Crystal	Symmetry	System	Theory	Remark	Result	measured
VAl5	P6322	(10-10)-oriented surface, 4.2 Å film	HSE06	doubtful: it includes the strain energy of another functional's geometry	surface energy 1.5 J m⁻²	-
SrCaAg	I4mm	(110) surface, 10.7 Å film	N12-SX	doubtful: it includes the strain energy of another functional's geometry	surface energy 0.5 J m⁻²	-
Pb2SnS2Te	P-3m1	(10-10)-oriented surface, 7.4 Å film	r2SCAN	-	CBM depth below vacuum 3.7 eV	-
Si2GeSb3Te9	Cm	-	rev-vdW-DF2	-	density 6.168 g/cm³; nearest-neighbor distance averaged over all atoms 2.897 angstrom; a-axis lattice constant 7.110 angstrom; b 12.28 angstrom; c 10.40 angstrom; β angle of the conventional unit cell 103.2 degrees	-
ScAgF4	P21/c	(0 1 0)-oriented surface, 7.8 Å film	HISS	-	calculated VBM–CBM gap 5.2 eV	-
ScHf2Zr4	R-3m	-	PBEsol	-	electronic DOS in a window of about ±0.2 eV centered on the Fermi energy 1.097 states/eV per atom	-
corundum-type Ti2O3	R-3c	Cr substituting for Ti, 12.5% Cr	r2SCAN	-	a-axis lattice constant 5.066 angstrom; c 13.86 angstrom; ⟨dNN⟩ (dopant site, 6-fold coordination) 2.009 angstrom; relative variation of the volume per atom -0.454 %	-
Nb3VRu4	P4/mmm	neutral vacancy on the Nb sublattice (14-fold site), 32-atom cell, from the pure elements	PET-OMat-S (machine-learned potential)	-	E_f 1.9 eV	-
MgPb2HgSe4	I-42m	-	LDA	-	electron effective mass 0.32 m_0	-
L12 TaRh3	Pm-3m	Ta-site Mn, 1 in 8	HSE06	-	electronic DOS in a window of about ±0.4 eV centered on the Fermi energy 0.405 states/eV per atom; DOS spin polarization near EF 5.41 %; M_tot per cell 4.544 μB; largest local magnetic moment (spin contribution) 4.401 μB	-
V4Pd5	-	slab model of the (001) surface, about 7 Å thick	HSE06	-	calculated VBM–CBM gap 0.0 eV	-
ZrSnSe4	-	Sn-site Ga in a sheet, 25% Ga	optB86b-vdW	-	electronic DOS in a window of about ±0.4 eV centered on the Fermi energy 0.389 states/eV per atom	-
YAu2Si2	I4/mmm	neutral vacancy on the Y sublattice, 25-atom cell	SOGGA	-	electronic DOS in a window of about ±0.4 eV centered on the Fermi energy 0.284 states/eV per atom	-
CdI2-type TiTe2	-	Ti-site Sc, 1 in 9	OFR2	-	electronic DOS in a window of about ±0.4 eV centered on the Fermi energy 0.409 states/eV per atom	-
Nb14VSn	P4/mmm	neutral Nb vacancy (site 1 of 5), 32-atom cell	vdW-DF2	-	electronic DOS in a window of about ±0.4 eV centered on the Fermi energy 1.182 states/eV per atom	-
Ba2PbB6O12	R-3	-	DD-RSH-CAM	-	calculated width of the largest electronic gap close to EF 7.147 eV; calculated energy gap between occupied and unoccupied states 7.147 eV	-
RbTaSBr4	C2	neutral vacancy on the Br sublattice (3-fold site), 28-atom cell	r2SCAN+D3(BJ)	-	M_tot per cell 1 μB; largest local magnetic moment (spin contribution) 0.372 μB	-
Ti3Mo2Si3	Amm2	neutral vacancy on the Ti sublattice (8-fold site), 32-atom cell, from the pure elements	PBEsol	-	E_f 2.6 eV	-
BaSrS2O8	P-3m1	-	PBEsol	-	calculated width of the largest electronic gap close to EF 5.115 eV; calculated energy gap between occupied and unoccupied states 5.115 eV	-
BaCrP2O7	P-1	-	PBEsol+U	-	largest local magnetic moment (spin contribution) 3.835 μB	-
Na4GaI5	C2/m	(1 0 0)-oriented surface, 6.6 Å film	HSE06	-	calculated minimum direct energy gap 3.308 eV	-
Ag2Al2S3Te	C2	S-site Cl (site 1 of 2), 1 in 12	BLYP	doubtful: it includes the strain energy of another functional's geometry	substitutional energy 1.4 eV	-
Y6Zn5Sn	Immm	-	r2SCAN	-	electronic DOS in a window of about ±0.4 eV centered on the Fermi energy 0.658 states/eV per atom	-
RuRhPtAl3	Amm2	-	PBEsol	-	electronic DOS in a window of about ±0.2 eV centered on the Fermi energy 0.220 states/eV per atom; VRH shear modulus G 112.8 GPa; polycrystalline Young's modulus (Hill) 288.1 GPa; νH 0.277; longitudinal wave velocity of the polycrystalline aggregate 6.077 km/s; S-wave velocity of the polycrystalline material 3.375 km/s	-
IrPt8	I4/mmm	-	r2SCAN	-	a-axis lattice constant 8.345 angstrom; c 3.921 angstrom; density 21.32 g/cm³; nearest-neighbor distance averaged over all atoms 2.760 angstrom; shortest interatomic contact 2.754 angstrom	-
CoAl2	P4/mmm	-	LDA	-	electronic DOS in a window of about ±0.4 eV centered on the Fermi energy 0.440 states/eV per atom	-
LuNi	Pnma	(0 1 0)-oriented surface, 8.0 Å film	LDA	doubtful: it includes the strain energy of another functional's geometry	surface energy 1.7 J m⁻²	-
MgAgAs-type TmAuSn	-	-	MACE-MPA-0 (machine-learned potential)	-	V/N 25 A^3/atom	volume 23.86 Å³/atom (diffraction)
Zr4AlN2	Cmcm	P substituting for N, 12.5% P	r2SCAN+D3(BJ)	-	electronic DOS in a window of about ±0.4 eV centered on the Fermi energy 0.398 states/eV per atom	-
MoCo3Si4	R3	-	WC	-	electronic DOS in a window of about ±0.4 eV centered on the Fermi energy 0.753 states/eV per atom	-
MoRh3Al2	P4/mmm	(1 1 0)-oriented surface, 8.1 Å film	LDA	-	electronic DOS in a window of about ±0.2 eV centered on the Fermi energy 0.654 states/eV per atom	-
ScPt2Si2	P4/nmm	Si-site Sb (4-fold site), 1 in 16	HSE06	-	electronic DOS in a window of about ±0.4 eV centered on the Fermi energy 0.307 states/eV per atom	-